Q: What does r²SCAN+rVV10 give for TaSnGaS5 [P-3]?
A: The E_f is -0.82 eV per atom.

Task: estimate the DFT (r2SCAN) result for Y5Sb3O14 [Pm].
Answer: bulk modulus B 140 GPa

Task: estimate the DFT (r2SCAN) result for LiTl3Lu2Cd3Zn3Mn2S13 [P3m1].
Answer: calculated density 5.42 g/cm^3 and atomisation energy per atom 3.69 eV per atom

Task: estimate the hybrid DFT (HSE06) result for LiLa3HfTiO9 [P3c1].
Answer: calculated E_g 5.07 eV

Task: estimate the DFT (r2SCAN) result for ScYO2 [R-3m].
Answer: bulk modulus B 125 GPa

Task: estimate the DFT (r2SCAN) result for RuTlO4 [P42/mmc].
Answer: average volume per atom 14.3 A^3/atom

Task: estimate the DFT (r2SCAN) result for BeCo2 [Pnma].
Answer: average volume per atom 9.8 A^3/atom

Task: estimate the DFT (r2SCAN) result for ZnAg2SiO4 [Pc] (no spin).
Answer: average volume per atom 13.0 A^3/atom
Experiment gives ZnAg2SiO4 (Pc) a volume of 12.98 Å³/atom (diffraction).

Task: estimate the hybrid DFT (HSE06) result for Mn3Na2SiO6 [P31m].
Answer: average volume per atom 13.0 A^3/atom

Q: What does r²SCAN+U give for RuCo3Y4O14 [R-3m]?
A: The average volume per atom is 11.1 A^3/atom.

Q: What does DFT (r2SCAN) give for the (210) surface of Fe3MnV4 [P4/mmm]?
A: The γ_surf is 2.68 J/m2.

Task: estimate the r²SCANh result for InZnBaNaO4 [I-4].
Answer: E_f -1.95 eV per atom

Task: estimate the r²SCAN+rVV10 result for Mn3P2 [P42/mcm].
Answer: max. atomic moment 3.78 Bohr magnetons, magnetisation μ_0M 0.00 T and ferromagnetic stabilization energy relative to the lowest competing magnetic order -259.9 meV per magnetic atom

Task: estimate the r²SCAN+rVV10 result for the (131) surface of Sc2S3 [C2/m].
Answer: γ_surf 0.70 J/m2

Q: What does r²SCAN+rVV10 give for marcasite CoS2?
A: The max. atomic moment is 1.05 Bohr magnetons, the magnetisation μ_0M is 0.27 T, the magnitude of the spin polarisation of the Fermi-level density of states is 100 % and the ferromagnetic stabilization energy relative to the lowest competing magnetic order is 51 meV per magnetic atom.
Experimentally, CoS2 (Pa-3) has an ordered moment of 0.85 μB (for Co, neutron diffraction) and a saturation moment per atom of 0.28 μB (bulk, printed per Co atom).

Q: What does r²SCAN+U give for FeMgCa2Si4O12 [C2]?
A: The calculated density is 3.46 g/cm^3 and the energy relative to competing phases is 1 meV per atom.